Computed values

ZrTi$_{7}$N$_{4}$ (No. 8) by GFN1-xTB (tight binding) (remark: doubtful: it relaxed to a cell whose proportions differ from the given one's by over 8%) => bulk modulus B$_{0}$ 188 GPa
InGaAs$_{2}$ (No. 8) by DFT (r2SCAN) => total energy minus that of the Cm configuration in which 61% of pairs are unlike 14.38 meV per atom
trigonal Te (No. 154), +1.2% uniaxial deformation along [0001] by PET-MAD-S 1.6 (machine-learned potential) => V/N 36.4 Å3/atom; vs observed: unstrained Te (P3221): volume 33.77 Å³/atom (diffraction)
Zr$_{3}$TiS$_{8}$ (No. 25) by HSEsol => calculated minimum direct band gap 1.401 eV